BiSb3Te6 (Pm), free-standing 2D crystal, 1 layer
functional: PBEsol+D3
valence band maximum below the vacuum level: 5.10 eV

Zn5S2Se2Te (Imm2), (100) surface, 4.0 Å film
functional: PBEsol
valence band maximum below the vacuum level: 5.17 eV

ordered Ga0.5Al0.5N (Pmn2_1), (100) face, 9.5 Å film
functional: PBE
valence band maximum below the vacuum level: 5.84 eV

Au2S3 (gold trisulfide) (Fdd2), (010) face, 10.8 Å film
functional: PBE+D4
valence band maximum below the vacuum level: 5.19 eV

ordered Ba0.5Sr0.5F2 (P4/nmm), (100) face, 4.2 Å film
functional: PBEsol
valence band maximum below the vacuum level: 6.94 eV

MoPBr, sheet
functional: r2SCAN
remark: doubtful
valence band maximum below the vacuum level: 3.55 eV

Si3H, free-standing 2D crystal, with Cl for the outermost H
functional: PBE0@PBE
valence band maximum below the vacuum level: 6.39 eV

B3 aluminium antimonide, (110) face, 11.0 Å film
functional: r2SCAN
valence band maximum below the vacuum level: 5.08 eV
experimental value: ionisation energy = 5.22 eV ((110) face)

Cd2ZnS2Se (P3m1), (11-20) face, 8.3 Å film
functional: LDA
valence band maximum below the vacuum level: 6.15 eV

quartz (silicon(IV) oxide) (P3_221), (0001) face, 5.5 Å film
functional: PBE
valence band maximum below the vacuum level: 8.32 eV
experimental value: SiO2 (amorphous): ionisation energy = 9.4 eV

Ga3P2As (Imm2), (010) surface, 5.8 Å film
functional: LDA
valence band maximum below the vacuum level: 5.33 eV

CuPt-ordered InSb0.5As0.5, (11-20) face, 8.9 Å film
functional: WC
valence band maximum below the vacuum level: 4.67 eV

HfO2 (hafnium(IV) oxide), slab cut parallel to the (001) plane, about 10 Å thick
functional: PBEsol
valence band maximum below the vacuum level: 7.29 eV

MgO (magnesium monoxide), slab cut parallel to the (110) plane, about 8 Å thick
functional: PBE
valence band maximum below the vacuum level: 5.40 eV

Si3Ge2Sn (Imm2), (010) face, 6.0 Å film, hydrogen-capped
functional: PBE
valence band maximum below the vacuum level: 4.32 eV

ordered InSe0.5S0.5 (R3m), free-standing 2D crystal, 2 layers
functional: PBE+D3(BJ)
remark: doubtful
valence band maximum below the vacuum level: 6.05 eV

Ga3TeSe2, free-standing 2D crystal
functional: HSE06@PBE
valence band maximum below the vacuum level: 5.84 eV

beta-PbO (Pbcm), sheet, 1 layer
functional: rev-vdW-DF2
valence band maximum below the vacuum level: 4.79 eV

ZrI2 (Pmn21), sheet, 2 layers
functional: r2SCAN+rVV10
remark: doubtful: the result may have an error that comes from the set-up or the analysis
valence band maximum below the vacuum level: 4.21 eV

ordered Cd0.5Zn0.5Se0.5Te0.5 (R3m), (11-20) face, 19.7 Å film
functional: r2SCAN
valence band maximum below the vacuum level: 5.69 eV

alpha-quartz germanium(IV) oxide, (0001) face, 13.3 Å film
functional: HSE06
valence band maximum below the vacuum level: 9.67 eV

RbBH4 (rubidium tetrahydridoborate), slab cut parallel to the (001) plane, about 10 Å thick (on the ordered crystal's own axes), with F for the outermost H
functional: revPBE
valence band maximum below the vacuum level: 6.20 eV

ordered Si1.5Ge0.5C (C222_1), (110) face, 4.5 Å film
functional: HSE06@PBE
remark: doubtful: the step to a band edge, which was taken from another method's bands, may not hold here
valence band maximum below the vacuum level: 4.33 eV

Sc2O3 (R-3c), (0001) surface, 9.6 Å film
functional: HSE06
valence band maximum below the vacuum level: 9.08 eV